Simulation summary

GGA-PBEsol run on TiWNiCu in Pm finished: volume = 13.4 Å^3/atom
GGA-PBEsol run on ZrNiGe in Pnma, +2% uniaxial strain along [010] finished: volume = 15.3 Å^3/atom
GGA-PBEsol run on HfNiGe2 in Pmn21, -3% biaxial strain in the (100) plane finished: volume = 15.1 Å^3/atom
MACE-MPA-0 (machine-learned potential) run on VNi3Si2 in P-6m2 finished: volume = 11.5 Å^3/atom
r²SCAN run on Ni12AlSi3 in P4/mmm, +3% uniaxial strain along [001] finished: volume = 10.6 Å^3/atom
GGA-PBEsol run on LiMgFeO3 in Imm2, -0.75% uniaxial strain along [001] (remark: doubtful: it relaxed to a cell whose proportions differ from the given one's by over 8%) finished: volume = 8.9 Å^3/atom
r²SCAN+rVV10 run on CS2 in Cmce, at 1 GPa finished: volume = 22.8 Å^3/atom
SevenNet-0 (machine-learned potential) run on CdCr2SnO6 in R3 finished: volume = 11.7 Å^3/atom
PET-OMat-S (machine-learned potential) run on Ru5Ir in Amm2 finished: volume = 13.9 Å^3/atom
r²SCAN run on MgNi5 in Cmmm (remark: doubtful) finished: volume = 11.3 Å^3/atom
GGA-PBEsol run on CoPdSi2 in P4mm finished: volume = 12.5 Å^3/atom
r²SCAN run on ZrMoGe4 in F222 finished: volume = 16.7 Å^3/atom
HSE06 run on NiGe in P63/mmc finished: volume = 13.7 Å^3/atom [expt.: NiGe (Pnma): volume 13.40 Å³/atom (diffraction)]
HSE06 run on Nb8Fe in Fmmm, at 8 GPa finished: volume = 16.3 Å^3/atom
r²SCAN run on In5SiS4 in I4/m finished: volume = 22.2 Å^3/atom
LDA run on Cu9In2Ge in P4/mmm, +2% biaxial strain in the (110) plane finished: volume = 12.9 Å^3/atom
r²SCAN run on SrAg2SnS4 in I222, -0.8% uniaxial strain along [010] finished: volume = 24.0 Å^3/atom
r²SCAN run on Rb2PtC6N6 in P-31m finished: volume = 23.4 Å^3/atom
HSE06 run on YGaSnSi in P4/mmm, +3% biaxial strain in the (110) plane finished: volume = 22.1 Å^3/atom
GGA-PBEsol run on Hf3PdCoNiAl3 in P-6 finished: volume = 15.7 Å^3/atom
HSE06 run on Pd6SbTe2 in I4mm finished: volume = 19.0 Å^3/atom
r²SCAN run on Y6ScGaN8 in P2/m, +3% biaxial strain in the (001) plane finished: volume = 14.3 Å^3/atom
GGA-PBEsol run on ordered Si0.2Ge0.8 in R-3m, -1% biaxial strain in the (11-20) plane finished: volume = 21.8 Å^3/atom
LDA run on ZrIr2Co in P4/mmm, -1.2% biaxial strain in the (100) plane finished: volume = 13.9 Å^3/atom
GGA-PBEsol run on BaCuMnS3 in P21/m finished: volume = 19.9 Å^3/atom
GGA-PBEsol run on CaB4O7 in Cmcm finished: volume = 8.3 Å^3/atom
GGA-PBEsol run on PdPt2NiGe2 in P3m1, at 3 GPa finished: volume = 14.4 Å^3/atom
PET-OMat-S (machine-learned potential) run on Y3Au2Ag3 in P-62m finished: volume = 23.0 Å^3/atom
GGA-PBEsol run on Ba4Sr3MgGe4 in Pm finished: volume = 33.1 Å^3/atom
r²SCAN run on LaHf5N4 in C2/m finished: volume = 15.2 Å^3/atom
r²SCAN run on Hf2Zr4CoSn2 in Amm2 finished: volume = 21.1 Å^3/atom
LDA run on O1-NiO2 finished: volume = 9.2 Å^3/atom